Computed values

| compound | symmetry | system | functional | remark | result | measured |
|---|---|---|---|---|---|---|
| Mn2FePtPd2 | P4mm | - | DFT-r2SCAN | not the ground state | electronic DOS in a window of about ±0.2 eV centered on the Fermi energy 0.433 states/eV per atom; spin polarization around the Fermi energy -47.54 %; largest atomic spin magnetic moment 4.140 μB | - |
| PbZn2SnS4 | Pmmm | - | DFT-r2SCAN | - | ΔE<sub>f</sub> -0.42 eV per atom | - |
| HgCN<sub>2</sub> (mercury(II) cyanamide) | P2<sub>1</sub>/c, monoclinic | (001) biaxial strain, ε = -1% | r2SCAN+rVV10 | - | longest Hg–neighbour distance in the first coordination sphere 2.115 Å | - |
| C14H10Br4FeS9 | P-1 | at 4 GPa | HSE06+D3(BJ) | - | magnetization M 0.13 μB/atom | - |
| orthorhombic perovskite barium titanate | - | +5.4% [001]/[010] shear strain | TASK | doubtful | electron effective mass 0.78 mₑ | BaTiO3 (P4mm): electron mass 6.5 m_e (n-type) |
| Gd<sub>3</sub>Pb<sub>7</sub> | Cmmm, orthorhombic | - | DFT-PBEsol | - | electronic DOS in a window of about ±0.2 eV centered on the Fermi energy 0.631 states/eV per atom; spin polarization around the Fermi energy -30.27 %; G<sub>VRH</sub> 26.29 GPa; Young's modulus (Voigt–Reuss–Hill average) 68.09 GPa; largest atomic spin magnetic moment 7.011 μB; Hill-averaged Poisson ratio 0.295 | - |
| K2PtF6 | P-3m1 | - | DFT (LDA) | - | cell volume per atom 13.2 Å3/atom | volume 14.81 Å³/atom (diffraction) |
| LiTaO<sub>2</sub> | P6<sub>3</sub>/mmc, hexagonal | - | DFT-PBEsol | - | unit-cell parameter a 2.884 Å; cell parameter along the c axis 10.44 Å; density ρ 9.709 g/cm^3; avg. NN distance r<sub>NN</sub> 2.108 Å | - |
| epsilon-dititanium nitride | - | - | AM05 | - | cell volume per atom 12.0 Å3/atom | volume 12.37 Å³/atom (diffraction) |
| PbSi<sub>2</sub>Ge<sub>3</sub> | C222<sub>1</sub>, orthorhombic | - | DFT-PBEsol | - | ΔE<sub>f</sub> 0.14 eV per atom | - |
| YNb<sub>2</sub>Al<sub>4</sub> | I4/mmm, tetragonal | - | DFT-r2SCAN | - | cell volume per atom 18.5 Å3/atom | - |
| ordered K<sub>0.25</sub>Li<sub>0.75</sub>HSe | P2, monoclinic | - | DFT-HSE06 | - | ΔE<sub>f</sub> -0.70 eV per atom | - |
| AgNi3Cu3Al | R3m | - | EAM (force field) | - | bulk modulus B 129 GPa | - |
| ordered LuTe<sub>0.5</sub>S<sub>0.5</sub> | R-3m, rhombohedral | - | DFT-HSE06 | - | elastic Debye temperature θ<sub>D</sub> 229.9 K | - |
| AgNCO | Pm, monoclinic | Pm-ordered, unlike-pair fraction 0% | SevenNet-l3i5 (machine-learned potential) | doubtful: it includes the strain energy of another functional's geometry | relative energy E<sub>rel</sub> (reference: P21/m ordering) 238.2 meV per atom | - |
| CoPdNi2Si4 | Pm | -1.5% biaxial strain in the (001) plane | DFT-r2SCAN | - | electronic DOS in a window of about ±0.2 eV centered on the Fermi energy 0.247 states/eV per atom; E(ε) − E(0) 5.794 meV per atom; mean in-plane normal stress in the tension-positive convention -4.927 GPa | - |
| CoNi<sub>5</sub> | P-62m, hexagonal | - | PET-OMat-S (machine-learned potential) | - | lowest zone-center optical phonon frequency (negative if imaginary) 144.8 cm⁻¹ | - |
| Sr3NiN2O | P4/mmm | -0.75% biaxial strain in the (001) plane | DFT-PBEsol | - | largest atomic spin magnetic moment 0.927 μB; E(ε) − E(0) 1.187 meV per atom; mean in-plane normal stress in the tension-positive convention -1.352 GPa | - |
| hexaiodobenzene (C<sub>6</sub>I<sub>6</sub>) | - | (001) biaxial strain, ε = -0.75% | DFT (LDA) | - | electron effective mass 0.71 mₑ | - |
| mitrofanovite Pt<sub>3</sub>Te<sub>4</sub> | R-3m, rhombohedral | - | r2SCAN+rVV10 | - | ΔE<sub>f</sub> -0.41 eV per atom | - |
| LiZnBN<sub>2</sub> | I-4m2, tetragonal | - | DFT-PBEsol | - | bulk modulus B 99 GPa | - |
| FeCu<sub>4</sub>S<sub>5</sub> | I-4, tetragonal | - | MACE-MPA-0 (machine-learned potential) | - | cell volume per atom 17.9 Å3/atom | - |
| Ti<sub>3</sub>Ru<sub>4</sub>Ni<sub>2</sub>Al<sub>3</sub> | P-3m1, trigonal | P-3m1-ordered, unlike-pair fraction 67% | DFT-HSE06 | - | electronic DOS in a window of about ±0.4 eV centered on the Fermi energy 0.354 states/eV per atom | - |
| ordered Zn<sub>0.4</sub>Cd<sub>0.6</sub>Se<sub>0.1</sub>S<sub>0.1</sub>Te<sub>0.8</sub> | P1, triclinic | (001) biaxial strain, ε = +1% | MACE-MPA-0 (machine-learned potential) | - | cell volume per atom 32.3 Å3/atom | - |